Task: estimate the PBE result for Ge3S2Se [Immm] (remark: doubtful: it includes the strain energy of another functional's geometry).
Answer: E_f -0.21 eV atom⁻¹

Task: estimate the LDA result for a sheet of SnO (+2.25% uniaxial strain in its plane, at right angles to a shortest lattice vector, other dimensions held).
Answer: calculated Eg 2.65 eV

Q: What does rigid-ion Morse (force field) give for Li6MgO4 [P6_3mc, no. 186]?
A: The volume is 9.1 A^3/atom.

Task: estimate the PBE+D3(BJ) result for PtS4W [P-6m2, no. 187].
Answer: volume 18.1 A^3/atom

Q: What does PBEsol give for a freestanding sheet of FeSe (+2% biaxial strain in its plane) (remark: doubtful; without LO-TO splitting)?
A: The maximum zone-center phonon frequency (no LO-TO splitting) is 334 cm-1.

Task: estimate the r²SCAN+rVV10 result for Sc2Ge2Te5 [P-3m1] (+1% biaxial strain in the (11-20) plane) (remark: doubtful).
Answer: electron band mass 0.56 m0

Q: What does r2SCAN give for Al2GaIn3N6 [P3m1, no. 156] (+1.5% biaxial strain in the (10-10) plane, other dimensions held)?
A: The calculated direct gap Eg,dir is 0.479 eV.

Q: What does PET-OMat-S (machine-learned potential) give for CuK4P2 [R-3m, no. 166]?
A: The volume is 34.0 A^3/atom.

Q: What does PBE+U give for AgCs2F6Fe [P-3m1, no. 164]?
A: The net magnetization is 0.17 μ_B/atom.

Q: What does PBEsol give for Al3Co2Sm [P6/mmm, no. 191] (+1% biaxial strain in the (0001) plane)?
A: The (0001) out-of-plane strain is -0.926 %.

Task: estimate the optB88-vdW result for CuCd [Pm-3m] (+0.5% biaxial strain in the (001) plane).
Answer: lowest ω_opt(Γ) (< 0 if imaginary) 146.5 cm-1

Q: What does PBE give for HfNb2VC4 [R3m] (-0.5% biaxial strain in the (0001) plane)?
A: The D(E) averaged from about 0.2 eV below to about 0.2 eV above EF is 0.407 states/eV per atom, the E_strain is 0.985 meV per atom and the average in-plane normal stress (+ tensile, − compressive) is -2.880 GPa.

Q: What does rVV10 give for B2NAs [Amm2]?
A: The E_f is 0.12 eV atom⁻¹.

In experiments on unstrained O2Ti (rutile, P42/mnm), the static permittivity is 100 (298 K).
Q: What does PBEsol give for O2Ti [P4_2/mnm, no. 136] (on the lattice of GeO2)?
A: The static εr is 83.5.

In experiments on unstrained ZrGeO4 (I41/a), the volume is 10.41 Å³/atom (diffraction).
Q: What does r2SCAN give for ZrGeO4 [Pmn21] (-1.5% biaxial strain in the (100) plane)?
A: The volume is 10.9 A^3/atom.

Q: What does PET-OMat-S (machine-learned potential) give for zinc-blende GaN [F-43m] (+1.2% biaxial strain in the (110) plane)?
A: The E_strain is 3.959 meV per atom and the average in-plane normal stress (+ tensile, − compressive) is 4.389 GPa.

Q: What does PBEsol give for CuAu-ordered Ga0.5In0.5P [P-4m2, no. 115] (+0.8% biaxial strain in the (001) plane) (remark: doubtful)?
A: The mean clamped-ion dielectric constant is 11.45.

Task: estimate the PBEsol result for Co4HfSi4Zr [P4/mmm, no. 123].
Answer: volume 13.1 A^3/atom

Task: estimate the PBEsol result for AsTa [Fm-3m, no. 225].
Answer: D(E) averaged from about 0.2 eV below to about 0.2 eV above EF 0.786 states/eV per atom, modulus of rigidity (Hill average) 45.86 GPa, Hill Young's modulus EH 126.3 GPa, energy relative to the I41md phase 589.3 meV per atom and Voigt-Reuss-Hill Poisson ratio ν_VRH 0.377

Measurements on unstrained O3V2 (R-3c) find an ordered moment of 1.2 μB (for V).
Q: What does LDA give for corundum O3V2 (+1.5% biaxial strain in the (0001) plane, other dimensions held)?
A: The largest single-site spin moment (m_max) is 0.946 μB.

Q: What does rev-vdW-DF2 give for MnP-type GeNi (+2% biaxial strain in the (010) plane)?
A: The D(E) averaged from about 0.2 eV below to about 0.2 eV above EF is 0.351 states/eV per atom.

Q: What does LAK give for Ga4BAs5 [R3m] (remark: doubtful: the gap is so narrow that the bands may be inverted)?
A: The directional harmonic mean hole mass ⟨1/mh*⟩⁻¹ is 0.120 m0.

When LaS3Y (P21/m) is measured, the band gap is 2.0 eV (at an unstated temperature).
Task: estimate the PBE result for LaS3Y [P3m1, no. 156].
Answer: calculated Eg 2.15 eV

Task: estimate the PET-MAD-S 1.6 (machine-learned potential) result for C3Si5 [P-43m, no. 215].
Answer: volume 12.5 A^3/atom